Calculated properties

| compound | symmetry | case | lab value | functional | calculated smallest direct gap [eV] |
|---|---|---|---|---|---|
| trigonal SnIn6ZnN8 | P3m1 | cell parameters taken from ZnIn6GeN8 | - | HSEsol | 0.531 |
| monoclinic AlGaNP | Cm | (010) biaxial strain, ε = -2% | - | HSE06@PBE | 1.141 |
| marcasite-type FeP2 | Pnnm | +3% biaxial strain in the (001) plane | - | LDA | 0.637 |
| rhombohedral MoSnLi2O6 | R3 | - | - | GW (G0W0 from PBE) | 3.594 |
| trigonal ZnCdSSe | P3m1 | uniaxial strain ∥ [0001]: -2.4% | Cd0.5Zn0.5S0.5Se0.5 (wurtzite, P63mc): band gap = 2.45 eV (film, 300 K, optical transmission) | HSE06@PBE | 1.662 |
| WSeTe | P3m1 | -2.4% biaxial strain in the (0001) plane | - | LDA | 0.696 |
| LiPO3 | R3m | - | - | HSE06@PBE | 5.285 |
| Ba2ZrSnO6 | Fm-3m | - | BaZr0.5Sn0.5O3 (alloy, Pm-3m): band gap = 4.2 eV (UV-vis diffuse reflectance at room temperature) | HSE06 | 6.195 |